formula, space group, case, method, result, observed
As6O5Cl8, P1, -, r2SCAN meta-GGA, magnetic moment 0.0 Bohr magnetons per atom, -
K3CoO4, I-42m, -, r²SCAN+U, ρ_calc 2.77 g/cm³; E_hull (compound itself excluded from the hull) 111 meV atom⁻¹, -
Ca4Mg12ZrAl12, I-43m, -, r2SCAN meta-GGA, ΔEf -0.2 eV atom⁻¹, -
BaP2, C2/c, -, r²SCAN+rVV10, ΔEf -1.0 eV atom⁻¹, -
Cs2NaAl3F12, R-3m, -, r²SCAN0, V/N 14 Å³ per atom, volume = 14.44 Å³/atom (diffraction)
ThTa2N4, Pmm2, -, r2SCAN meta-GGA, ρ_calc 11.29 g/cm³; E_hull (compound itself excluded from the hull) 213 meV atom⁻¹; cohesive energy per atom 7.26 eV atom⁻¹, -
KReO4, I4_1/a, -, DD-r²SCANH with spin-orbit coupling, calculated band gap 7.6 eV, -
LiNiPdF6, P4_2nm, -, r2SCAN meta-GGA, current spin polarization P (maximized over direction) 0.0 %; maximum altermagnetic spin splitting 0.00 eV; average altermagnetic spin splitting 0.000 eV; energy gain of the most stable altermagnetic configuration over the lowest non-altermagnetic one -2.7 meV per magnetic atom, -
CsNaO, R-3m, -, r²SCAN+rVV10, modulus of rigidity (G) 10.3 GPa; Young's modulus (Y) 26.4 GPa, -
K2WO4, P-3m1, -, HSE06 hybrid DFT, calculated lowest direct bandgap 6.20 eV, -
ThTaN3, R-3c, -, r2SCAN meta-GGA, magnetic moment 0.0 Bohr magnetons per atom, -
Ca(O2)2, C2/m, -, r²SCAN+rVV10, modulus of rigidity (G) 28 GPa; Young's modulus (Y) 74 GPa, -
MnPd3Te4, P-3m1, -, r2SCAN meta-GGA, maximum local magnetic moment 4.21 μB; magnetization 0.27 T; magnitude of the spin polarization at the Fermi level 14 %; energetic preference for ferromagnetism over the lowest-lying alternative ordering 12 meV per magnetic atom, -
RaBaSiS4, Pnma, -, DD-RSH-CAM with spin-orbit coupling, calculated band gap 4.9 eV, -
Au4OF2, I-42d, -, r²SCAN+rVV10, ΔEf -0.3 eV atom⁻¹, -
NaSrCu2F7, C2/c, -, HSE06 hybrid DFT, calculated band gap 4.2 eV, -
Mn2SiO4, I-42d, "double counting: following, kelvin: 600", PBEsol+DMFT at 600 K, "percentage of magnetic-ion-derived states at the poorer edge of the DMFT gap Eg, reported as 0 if Eg is zero or set by a wide band 0.0 %; site-averaged persistent magnetic moment μ_Mn in DMFT 4.8 μB", -
Cs4PtCrSe4, P2_1, -, DFT (PBE), ρ_calc 5.22 g/cm³; E_hull (compound itself excluded from the hull) 60 meV atom⁻¹; cohesive energy per atom 3.13 eV atom⁻¹, -
K3ZrBBr10, R3c, -, r2SCAN meta-GGA, ρ_calc 3.06 g/cm³; E_hull (compound itself excluded from the hull) 19 meV atom⁻¹; cohesive energy per atom 3.37 eV atom⁻¹, -
LiCrTe2, P-3m1, -, r²SCAN+rVV10, ρ_calc 5.65 g/cm³; E_hull (compound itself excluded from the hull) -20 meV atom⁻¹; cohesive energy per atom 3.34 eV atom⁻¹, -
Cr3F8, P2, -, r2SCAN meta-GGA, V/N 13 Å³ per atom, -
TiNbIn2, P4/mmm, -, r2SCAN meta-GGA, modulus of rigidity (G) 60 GPa; Young's modulus (Y) 156 GPa, -
NaCl, P-1, -, "the learned potential PET-MAD, at its own relaxed structure and not DFT's", "MLIP-relaxed volume 34.82 Å³ per atom; MLFF-predicted E_form after MLFF relaxation -2.011 eV atom⁻¹; ML-potential decomposition energy (negative if stable, all structures relaxed with the same potential) 92 meV atom⁻¹", "NaCl (Fm-3m): volume = 22.42 Å³/atom (295 K, diffraction), formation enthalpy = -411 kJ/mol (298 K, thermochemical table)"
BaBi2F8, P1, -, DFT (PBE), ΔEf -2.8 eV atom⁻¹, -
Cr2VF6, C2, -, PBE+U, V/N 13 Å³ per atom, -
MgCd2WO6, R3, -, HSEsol, calculated band gap 4.4 eV, -
Chevrel-phase NaMo6Se8, -, -, r2SCAN meta-GGA, calculated band gap 0.0 eV, -
NaGdCuI5, P-1, -, r2SCAN meta-GGA, V/N 39 Å³ per atom, -
RbBa2Br5, P2_1/c, -, HSEsol, calculated lowest direct bandgap 5.54 eV; ρ_calc 4.43 g/cm³; E_hull (compound itself excluded from the hull) -2 meV atom⁻¹, -
LiEuSb, Pnma, -, r2SCAN meta-GGA, ρ_calc 5.96 g/cm³; E_hull (compound itself excluded from the hull) -90 meV atom⁻¹; cohesive energy per atom 3.22 eV atom⁻¹; N(EF) 0.12 per eV per atom, -
CrB3O6, P6_3/mmc, -, r2SCAN meta-GGA, magnetic moment 0.0 Bohr magnetons per atom, -
K2CuTaSe4, Fddd, -, HSE06 hybrid DFT, calculated lowest direct bandgap 2.62 eV, -